PbIn$_{2}$CdAs$_{4}$ (I$\bar{4}$2m); SG4; atomic volume 29 Å3/atom
rock-salt ZnTe (Fm-3m); PBEsol; atomic volume 23 Å3/atom [experiment: ZnTe (F-43m): volume 28.08 Å³/atom (diffraction)]
Zn2Si (Immm); PBEsol; atomic volume 15 Å3/atom
Au3NbTe4 (P-43m), -1% biaxial strain in the (110) plane; PET-MAD-S 1.6+D3(BJ) (machine-learned potential); atomic volume 29 Å3/atom
Mo3WO12 (Cm), at 2 GPa; r²SCAN; atomic volume 14 Å3/atom
Rb$_{2}$SeF$_{6}$ (Fm$\bar{3}$m); PBEsol; atomic volume 18 Å3/atom
ThCdK$_{2}$Te$_{3}$S (Pm); PET-MAD-S 1.6+D3(BJ) (machine-learned potential); atomic volume 35 Å3/atom
SrCaAl2Si2O8F2 (C2), -0.75% biaxial strain in the (010) plane; PBEsol; atomic volume 11 Å3/atom
Ni$_{4}$Pt$_{3}$MnFe (Imm2); HSE06 (remark: doubtful); atomic volume 13 Å3/atom
IrLiRb$_{2}$O$_{6}$ (Fm$\bar{3}$m); r²SCAN; atomic volume 14 Å3/atom
Ta$_{2}$CSb (P6$_{3}$/mmc); r²SCAN; atomic volume 16 Å3/atom
CV$_{2}$ (P$\bar{3}$m1), -2.4% uniaxial strain along [11-20]; MS-B86bl; atomic volume 11 Å3/atom [experiment: unstrained CV2 (Pbcn): volume 10.99 Å³/atom (diffraction)]
Zr$_{4}$Lu (I4/m); r²SCAN; atomic volume 24 Å3/atom
half-Heusler CaLiP (F$\bar{4}$3m); r²SCAN; atomic volume 23 Å3/atom
Ag$_{8}$ScHf (P4/m); PBEsol; atomic volume 17 Å3/atom
LuYH$_{4}$S$_{4}$Cl$_{2}$ (Pm); PET-MAD-S 1.6 (machine-learned potential); atomic volume 19 Å3/atom
CuCdMg$_{2}$S$_{4}$ (R3m); LDA; atomic volume 17 Å3/atom
Pt$_{2}$TiLaGe$_{2}$ (P$\bar{3}$m1); HSE06; atomic volume 19 Å3/atom
AlN (F-43m); PBEsol; atomic volume 10 Å3/atom [experiment: AlN (P63mc): volume 10.43 Å³/atom (diffraction)]
AgPrO (P4/nmm); r²SCAN; atomic volume 20 Å3/atom
Ba$_{4}$SiP (P4/mmm); GAM; atomic volume 41 Å3/atom
Zn$_{3}$CdS$_{4}$ (R3m), at 0.5 GPa; r²SCAN; atomic volume 21 Å3/atom
TiZr$_{5}$O$_{3}$ (P31m); SevenNet-0 (machine-learned potential); atomic volume 15 Å3/atom
B4 magnesium selenide; BEEF-vdW; atomic volume 27 Å3/atom
Mo$_{2}$WTaN$_{4}$ (Amm2); PET-OMat-S (machine-learned potential); atomic volume 10 Å3/atom
AlGaPSb (P3m1); vdW-DF3-opt2; atomic volume 25 Å3/atom
Cu$_{4}$AgRh (F$\bar{4}$3m); PET-MAD-S 1.6 (machine-learned potential); atomic volume 13 Å3/atom
MoAgLiO$_{4}$ (I$\bar{4}$); LDA; atomic volume 15 Å3/atom
Os$_{2}$LaSi$_{2}$ (I4/mmm); HISS; atomic volume 18 Å3/atom
ScZnCuSe$_{3}$ (Cm); LDA; atomic volume 22 Å3/atom
K$_{2}$CsI$_{3}$ (P$\bar{3}$m1); vdW-DF2; atomic volume 51 Å3/atom
ScZrS (P4/nmm); HISS; atomic volume 20 Å3/atom